Calculated properties

tetragonal Bi₂GaTl in P4̄m2, No. 115 by TPSS (remark: doubtful) -> density of states within about 0.2 eV of the Fermi level 0.297 states/eV per atom
tetragonal MnNa₂RbF₅ in P4/mbm, No. 127 by r2SCAN -> net magnetic moment 0.56 μB per atom
cubic cesium hexafluorogermanate in Fm3̄m, No. 225 by PBEsol -> computed smallest direct gap 6.299 eV
cubic CoOs in Pm3̄m, No. 221, on the lattice of FeCo by SCAN -> density of states within about 0.2 eV of the Fermi level 0.746 states/eV per atom, mean Fermi velocity 5.998 10⁵ m/s, spin polarisation near the Fermi level -45.60 %, largest spin moment on one atom 1.551 μB
monoclinic GaAl₂In₂Y₃N₈ in Cm, No. 8, +2.4% uniaxial strain along [100], other dimensions held by r2SCAN -> hole mass (harmonic mean over directions) 1.351 m_e, energy relative to the unstrained cell 6.806 meV/atom, uniaxial stress, positive in tension 7.317 GPa
hexagonal Na3Bi in P63/mmc by HSE06 -> computed band gap 0.00 eV [measured: Na3Bi (P63/mmc): band gap 0.3 eV (film, 2 layers, 5 K, scanning tunnelling spectroscopy)]
tetragonal GeGaSbS₄ in I4̄m2, No. 119 by MACE-MPA-0 (machine-learned potential) -> volume 21.9 Å³ per atom
monoclinic ordered Ge₀.₃₁₂₅Si₀.₆₈₇₅ in Pm, No. 6, +0.5% biaxial strain in the (001) plane by r2SCAN -> longest distance from Ge to its first shell of neighbours 2.433 Å, strain normal to the (001) plane -0.193 %
tetragonal BiGa₃Hg₃Li in P4mm, No. 99 by PBEsol -> density 9.967 g/cm³, mean distance to the nearest neighbour 2.882 Å, lattice constant a 4.169 Å, lattice constant c 9.845 Å, mean distance from the Hg site to its 13 nearest neighbours 3.340 Å
TaNbMo2 in C2/m by PBEsol -> mean distance from the Mo site to its 8 nearest neighbours 2.768 Å
trigonal YGe₂SbTe₅ in P3m1, No. 156 by rev-vdW-DF2 -> lattice constant a 4.276 Å, lattice constant c 17.22 Å, density 6.054 g/cm³, mean distance to the nearest neighbour 2.979 Å, shortest distance from Sb to its first shell of neighbours 2.988 Å, longest distance from Sb to its first shell of neighbours 3.268 Å
rhombohedral Mn₄NaO₈ in R3̄m, No. 166 by PBE -> net magnetic moment 0.85 μB per atom
Ga3As2Sb in Imm2, -2% biaxial strain in the (100) plane by PBEsol -> longest distance from Sb to its first shell of neighbours 2.604 Å, strain normal to the (100) plane 1.312 %
monoclinic NiCo₂RuSi₈ in C2/m, No. 12, at 3 GPa by PBE -> longest distance from Ni to its first shell of neighbours 2.369 Å, change in volume -1.687 %
Sr3P4 in Fdd2, +4.5% uniaxial strain along [001] by PBE -> computed band gap 0.87 eV
Ti2VWSi8 in C222, -3% biaxial strain in the (001) plane by PBE -> computed band gap 0.00 eV
W3MoSSe7 in P3m1 by r²SCAN+rVV10 -> mean electron effective mass 0.51 electron masses
tetragonal PtBe₁₂ in I4/mmm, No. 139 by PET-OMat-S (machine-learned potential) -> elastic constant C44 17.68 GPa
tetragonal Bi₂PbMg in P4/mmm, No. 123, +2.4% biaxial strain in the (001) plane, other dimensions held by PET-OMAD-S (machine-learned potential) -> energy relative to the unstrained cell 8.931 meV/atom, mean in-plane stress, positive in tension 1.990 GPa
trigonal MoRuN₂ in P3̄m1, No. 164 by PBEsol -> bulk modulus 365 GPa
tetragonal Mn₂CsP₂ in I4/mmm, No. 139, -0.8% biaxial strain in the (001) plane by PW91 -> volume 21.3 Å³ per atom [measured: unstrained Mn2CsP2 (I4/mmm): volume 23.87 Å³/atom (diffraction)]
MnBi2P2I2 in R-3m, -1% biaxial strain in the (0001) plane by LDA -> volume 25.3 Å³ per atom
TiCo in Pm-3m, +0.75% biaxial strain in the (001) plane by r2SCAN -> lowest optical phonon at the zone centre (negative if imaginary) 239.7 cm⁻¹
cubic PtRbCsCl₆ in F4̄3m, No. 216, at 8 GPa by PBEsol -> lowest optical phonon at the zone centre (negative if imaginary) 74.37 cm⁻¹
monoclinic SnTi₂Pb₃O₉ in Cm, No. 8 by r2SCAN -> lattice constant a 9.978 Å, lattice constant b 5.628 Å, lattice constant c 6.944 Å, density 8.348 g/cm³, mean distance to the nearest neighbour 2.032 Å, β of the conventional cell 91.21 °
C40 vanadium disilicide in P6₄22, No. 181, -3% uniaxial strain along [11-20] by LDA -> density of states within about 0.2 eV of the Fermi level 0.587 states/eV per atom
ordered GeS₁.₅Se₀.₅, isolated sheet by HSE06 (remark: doubtful: the step to a band edge, which was taken from another method's bands, may not hold here) -> electron affinity 5.37 eV
monoclinic Sn₃Zr₂Se₁₀ in C2/m, No. 12, +3% biaxial strain in the (100) plane, other dimensions held by PBE+D3(BJ) -> density of states within about 0.4 eV of the Fermi level 0.266 states/eV per atom, energy relative to the unstrained cell 14.71 meV/atom, mean in-plane stress, positive in tension 2.943 GPa
trigonal Cr₂SrGe₂O₈ in P3̄, No. 147 by PBE+U -> lattice constant a 5.411 Å, lattice constant c 8.287 Å
tetragonal PbSi₇ in I4̄2m, No. 121 by r2SCAN -> density 3.810 g/cm³, mean distance to the nearest neighbour 2.389 Å, lattice constant a 5.608 Å, lattice constant c 11.19 Å, mean distance from the Pb site to its 4 nearest neighbours 2.614 Å
trigonal silver aluminum telluride in P3̄m1, No. 164 by PET-OMat-S (machine-learned potential) -> shear modulus (Hill average) 6.51 GPa, Young's modulus (Hill average) 18.76 GPa, elastic constant C11 77.13 GPa, elastic constant C12 44.06 GPa, elastic constant C13 41.64 GPa, elastic constant C33 74.66 GPa
rhombohedral Au₄Fe in R3̄m, No. 166 by MACE-MPA-0 (machine-learned potential) (remark: without LO-TO splitting) -> highest zone-center phonon frequency 191 cm⁻¹